compound & space group & case & method & mean atomic volume [Å^3/atom] & experiment \\
\hline
TiHfSi2 & Pmmm & - & PET-OMat-S (machine-learned potential) & 16.2 & - \\
TiNb2Si6 & C222 & - & PET-OMat-S (machine-learned potential) & 14.6 & - \\
HfTiCN & R3m & - & LDA & 10.5 & - \\
ZnSnS$_2$ & P-6m2 & - & LDA & 25.6 & - \\
HfNb$_2$TiC$_4$ & R3m & - & r²SCAN & 11.3 & - \\
HfTi$_3$O$_8$ & Cmmm & -3% biaxial strain in the (100) plane & r²SCAN & 10.4 & - \\
SiZr$_2$GeO$_8$ & Pmm2 & - & SevenNet-l3i5+D3(BJ) (machine-learned potential) & 10.5 & - \\
MnP-type iridium monosilicide & Pnma & - & MACE-MPA-0 (machine-learned potential) & 14.4 & volume = 13.99 Å³/atom (diffraction) \\
Ta$_4$Ti$_3$C$_7$ & Cm & -3% biaxial strain in the (001) plane & PBEsol & 10.1 & - \\
Er$_2$FeB$_2$ & P4$_2$/mnm & - & PBE & 15.8 & - \\
Ba$_2$PbTiO$_6$ & Fm-3m & - & PBEsol & 14.1 & - \\
Pt$_2$GeSi & P2$_1$/m & - & PBE & 16.2 & - \\